crystal	space group	system	functional	result	measured
Ni2SrBP	I4mm	-	a learned potential, which relaxed it where DFT didn't	MLIP-relaxed volume 15.22 Å^3/atom; energy of formation from structural optimisation using only a machine-learning force field -0.515 eV/atom; E_hull (ML potential only, no DFT relaxation) 183 meV/atom	-
Ni3Rb2Se4	Fmmm	-	r²SCAN+rVV10	electron effective mass 1.05 m₀	-
Li2TiBr6	P-31m	-	r²SCAN+rVV10	crystal density 3.97 g/cm^3; energy above the convex hull of competing phases -1 meV/atom; atomisation energy per atom 3.41 eV/atom	-
NaAsTe2	Cc	-	G0W0 with spin-orbit coupling	calculated E_gap 1.06 eV	-
scandium iodide	R-3	-	HSE06+D3	formation energy -1.43 eV/atom	formation enthalpy -552 kJ/mol (FeCl3 type, 298 K)
CdMgSr	P-62m	-	DFT-r2SCAN	formation energy -0.24 eV/atom	-
Bi2Pt3	R-3m	-	r²SCAN+rVV10	net magnetic moment μ 0.00 μB/atom	-
Pb5Ba3S8	R3m	-	DD-r²SCANH with spin-orbit coupling	difference between the lowest direct and fundamental band gaps (E_dir − Eg) in DD-r2SCANH 0.00 eV	-
AlGePo	R-3m	-	HSE06 with spin-orbit coupling	E_inv (HSE06, negative for inverted bands) 0.12 eV; bandgap calculated using HSE06 with SOC 0.12 eV; topological gap (HSE06) 0.00 eV	-
silver oxalate	C2/m	-	r²SCAN+D4	atomic volume 11.8 Å^3/atom	AgCO2 (P21/c): volume 12.44 Å³/atom (300 K, diffraction)
scheelite-type YAsO4	I41/a	-	DFT-r2SCAN	hole effective mass in the heaviest direction 8.19 m₀; vertical energy spacing from the valence band edge to the next band below 0.00 eV; smallest splitting between the lowest and next conduction bands near the conduction band minimum 1.29 eV; minimum splitting between the top two valence bands near the VBM 0.00 eV	-
Na3BiTe4	I-43m	-	r²SCAN+rVV10	atomic volume 31.8 Å^3/atom	-
rubidium aluminate	Fd-3m	-	DFT-HSE06	calculated minimum direct band gap 5.09 eV	-
Ir2ScB2	P31	-	DFT-r2SCAN	net magnetic moment μ 0.00 μB/atom	-
Mg2MnSbN	P4/mmm	transition: Néel	r²SCAN linear response, Monte Carlo	antiferromagnetic ordering temperature T_N from linear-response exchange parameters 296 K	-
MgGeO3	R3c	-	the Bethe-Salpeter equation (on r²SCAN's bands)	lowest singlet exciton binding energy from the Bethe–Salpeter equation 0.366 eV; energy of the first bright exciton relative to the lowest singlet exciton 0.000 meV; total oscillator strength density of the lowest-lying bright exciton 0.85 per nm³; singlet–triplet energy gap ΔEST 50.8 meV	-
IrAs2	Pa-3	-	r²SCAN with the coupling to phonons	Sommerfeld constant γ from r2SCAN 17.90 mJ/(mol K²)	-
RhAlO3	R3m	-	r²SCAN, of the electrons alone	index of refraction (n) 2.388; birefringence 0.520	-
RuLaB4	Cmmm	-	DFT-r2SCAN	crystal density 7.03 g/cm^3; energy above the convex hull of competing phases 96 meV/atom; atomisation energy per atom 6.35 eV/atom; density of states at the Fermi level 0.13 per eV per atom	-
Cu3Li2KAs2	R-3m	-	DFT-HSE06	calculated E_gap 0.00 eV	-
Ti2CO	R-3m	-	DFT-r2SCAN	average interband ε2 from 800 to 2500 nm 5.3; average 700–1350 nm optical absorption per particle volume for a small spherical nanoparticle in water 4.4 μm² per μm³; average 400–700 nm optical absorption per particle volume for a small spherical nanoparticle in water 32.7 μm² per μm³	-
Cd3Au	Pm-3m	-	DFT-r2SCAN	formation energy -0.11 eV/atom	-
LaKO2	R-3m	-	DFT-r2SCAN	ε∞ 3.47; min. optical phonon freq. 90 cm-1; highest phonon frequency 490 cm-1	-
AlSrSiH	P3m1	-	DFT-r2SCAN	electron effective mass 0.35 m₀	-